tetragonal strontium hafnium oxide (I4/mcm, No. 140); HSE06; calculated minimum direct band gap 5.81 eV; calculated E<sub>g</sub> (with SOC) 5.65 eV; vs measured: SrHfO3 (Pnma): band gap = 6.1 eV (film, spectroscopic ellipsometry); SrHfO3 (cubic perovskite, Pm-3m): band gap = 6.1 eV
lithium silicofluoride (Fm-3m, No. 225); PBE0; calculated minimum direct band gap 10.14 eV; crystallographic density D<sub>x</sub> 2.65 g/cm³; vs measured: Li2SiF6 (hexagonal, P321): density = 2.8 g/cm³
AgHg<sub>2</sub>InSe<sub>4</sub> (I-42m, No. 121); HSE06; calculated minimum direct band gap 0.36 eV
AgGaSeTe (Cc, No. 9); HSE06; calculated minimum direct band gap 1.30 eV
strontianite (strontium carbonate) (Pnma, No. 62); HSE06; calculated minimum direct band gap 6.50 eV; calculated E<sub>g</sub> (with SOC) 6.48 eV; crystallographic density D<sub>x</sub> 3.74 g/cm³; ΔE vs. competing phases -461 meV atom⁻¹; vs measured: density = 3.7 g/cm³ (strontianite, 298 K)
NaO<sub>7</sub>V<sub>3</sub> (Pnma, No. 62); HSE06; calculated minimum direct band gap 2.20 eV
AsGePZn (Cc, No. 9); HSE06; calculated minimum direct band gap 1.75 eV
Ba<sub>2</sub>BiInS<sub>5</sub> (Cmc2<sub>1</sub>, No. 36); HSE06; calculated minimum direct band gap 2.76 eV; calculated E<sub>g</sub> (with SOC) 2.05 eV; vs measured: band gap = 1.55 eV (UV-vis-NIR optical absorption)
pyrite-type zinc dioxide; HSE06; calculated minimum direct band gap 4.60 eV
Ag<sub>2</sub>SSiTe<sub>2</sub> (Cmc2<sub>1</sub>, No. 36); HSE06; calculated minimum direct band gap 1.62 eV; calculated E<sub>g</sub> (with SOC) 1.18 eV
In<sub>2</sub>PSb (P-4m2, No. 115); HSE06; calculated minimum direct band gap 0.33 eV; calculated E<sub>g</sub> (with SOC) 0.14 eV
Fe<sub>4</sub>K<sub>2</sub>O<sub>7</sub> (P-31m, No. 162); r2SCAN+U; calculated minimum direct band gap 2.42 eV; vs measured: optical gap = 1.44 eV (powder, UV-visible diffuse reflectance)
double perovskite La<sub>2</sub>MgO<sub>6</sub>Zr; HSE06; calculated minimum direct band gap 5.98 eV; crystallographic density D<sub>x</sub> 6.16 g/cm³; ΔE vs. competing phases 17 meV atom⁻¹
Cu<sub>2</sub>In<sub>2</sub>STe<sub>3</sub> (C2, No. 5); HSE06+D3; calculated minimum direct band gap 1.16 eV; calculated E<sub>g</sub> (with SOC) 0.99 eV; crystallographic density D<sub>x</sub> 6.01 g/cm³; ΔE vs. competing phases 18 meV atom⁻¹
lithium cyanide (Pnma, No. 62); HSE06; calculated minimum direct band gap 7.27 eV
Hf<sub>2</sub>N<sub>2</sub>O (P1, No. 1); HSE06; calculated minimum direct band gap 3.27 eV; calculated E<sub>g</sub> (with SOC) 3.07 eV
AlCuS<sub>4</sub>Sn (Imma, No. 74); HSE06; calculated minimum direct band gap 1.51 eV; calculated E<sub>g</sub> (with SOC) 1.45 eV
Ag<sub>7</sub>Bi<sub>8</sub>Cl<sub>40</sub>K<sub>8</sub>Li (C2, No. 5); HSEsol; calculated minimum direct band gap 3.61 eV; calculated E<sub>g</sub> (with SOC) 2.80 eV; crystallographic density D<sub>x</sub> 3.53 g/cm³; ΔE vs. competing phases 17 meV atom⁻¹
Ba2ZnS3 (Pnma); HSE06; calculated minimum direct band gap 2.99 eV; vs measured: band gap = 3.18 eV (powder, optical absorption spectrum)
hexagonal BiPO4 (P3121); HSE06; calculated minimum direct band gap 5.90 eV
Ba4Sb4S11 (Pnnm); HSE06; calculated minimum direct band gap 2.18 eV; calculated E<sub>g</sub> (with SOC) 2.06 eV
CdMgSSe (P3m1, No. 156); HSEsol; calculated minimum direct band gap 2.35 eV; calculated E<sub>g</sub> (with SOC) 2.22 eV; crystallographic density D<sub>x</sub> 4.09 g/cm³; ΔE vs. competing phases 64 meV atom⁻¹
ZnC2S2O6F6 (R-3); HSE06; calculated minimum direct band gap 8.33 eV
LaP<sub>6</sub>Si<sub>2</sub> (Cmc2<sub>1</sub>, No. 36); r²SCAN; calculated minimum direct band gap 1.10 eV